Simulation summary

an independent-particle absorption spectrum (r2SCAN+rVV10, shifted to HSE06's gap) run on 3R-CuInO2 finished: electronic contribution to the relative permittivity at the independent-particle level = 4.32, variation of the optical absorption onset with polarisation = 0.34 eV, theoretical offset of the absorption edge above E_g = 1.41 eV
r2SCAN with independent particles and HSE06's gap run on SnWO4 (C2/c) finished: electronic contribution to the relative permittivity at the independent-particle level = 5.07, Abbe number = 14.7, variation of the optical absorption onset with polarisation = 0.32 eV, absorption coefficient at 589 nm = 0.00 per μm
r2SCAN with independent particles and HSE06's gap run on ZnSn4O2(BO3)2 (P-4) finished: electronic contribution to the relative permittivity at the independent-particle level = 4.12, Abbe number = 10.7, variation of the optical absorption onset with polarisation = 0.05 eV, photovoltaic efficiency limit for an absorber thickness of 500 nm = 2.3 %, absorption coefficient at 589 nm = 0.00 per μm
an independent-particle absorption spectrum (r2SCAN+D4, shifted to HSE06's gap) run on 3R-MoTe2 finished: electronic contribution to the relative permittivity at the independent-particle level = 14.74, zero-frequency birefringence at the independent-particle level = 0.829, static refractive index in the independent-particle approximation = 3.84, theoretical offset of the absorption edge above E_g = 0.19 eV [experimental value: MoTe2 (2H, P63/mmc): electronic permittivity 20.3 (in the basal plane, infrared reflectivity), refractive index 4.84 (at 1550 nm, in the basal plane, spectroscopic ellipsometry); MoTe2 (P63/mmc): size of the birefringence 1.54 (roughly, negative, for light of 1,550 nm, by spectroscopic ellipsometry, on exfoliated multilayer flakes)]
r2SCAN with independent particles and HSE06's gap run on BaTi(AsO4)2 (C2/m) finished: electronic contribution to the relative permittivity at the independent-particle level = 3.35, Abbe number = 31.0, variation of the optical absorption onset with polarisation = 0.28 eV, absorption coefficient at 589 nm = 0.00 per μm
an independent-particle absorption spectrum (r2SCAN, shifted to HSE06's gap) run on ThHfO4 (C2/c) finished: electronic contribution to the relative permittivity at the independent-particle level = 4.10, zero-frequency birefringence at the independent-particle level = 0.039, static refractive index in the independent-particle approximation = 2.02, optical birefringence at λ = 589 nm (provided ħω is below the direct bandgap) = 0.041, real part of the refractive index at 589 nm (provided the direct gap exceeds the photon energy) = 2.05, variation of the optical absorption onset with polarisation = 0.21 eV
r2SCAN+rVV10 with independent particles and HSE06's gap run on TaSe2Br2 (C2/m) finished: electronic contribution to the relative permittivity at the independent-particle level = 6.67, variation of the optical absorption onset with polarisation = 1.28 eV, photovoltaic efficiency limit for an absorber thickness of 500 nm = 21.8 %, absorption coefficient at 589 nm = 1.06 per μm
r2SCAN+rVV10 with independent particles and HSE06's gap run on sodium mercury phosphide (Na4HgP2) (R-3m) finished: electronic contribution to the relative permittivity at the independent-particle level = 5.94, variation of the optical absorption onset with polarisation = 0.16 eV, absorption coefficient at 589 nm = 1.16 per μm
r2SCAN+rVV10 with independent particles and HSE06's gap run on ZnP3S3 (P-1) finished: electronic contribution to the relative permittivity at the independent-particle level = 6.98, variation of the optical absorption onset with polarisation = 1.34 eV, photovoltaic efficiency limit for an absorber thickness of 500 nm = 27.9 %, absorption coefficient at 589 nm = 4.83 per μm
r2SCAN with independent particles and HSE06's gap run on mercury gallium tin fluoride (Hg3GaSn2F9) (P-1) finished: electronic contribution to the relative permittivity at the independent-particle level = 4.10, variation of the optical absorption onset with polarisation = 0.43 eV, photovoltaic efficiency limit for an absorber thickness of 500 nm = 7.6 %, absorption coefficient at 589 nm = 0.00 per μm
an independent-particle absorption spectrum (r2SCAN+D4, shifted to HSE06's gap) run on GaTeCl (Pmn21) finished: electronic contribution to the relative permittivity at the independent-particle level = 5.42, variation of the optical absorption onset with polarisation = 0.28 eV, theoretical offset of the absorption edge above E_g = 0.34 eV
r2SCAN with independent particles and r2SCAN's gap run on Na2PtTe2 (Cmc21), gap: own, wavelength: 2000, thickness: 500 finished: electronic contribution to the relative permittivity at the independent-particle level = 9.01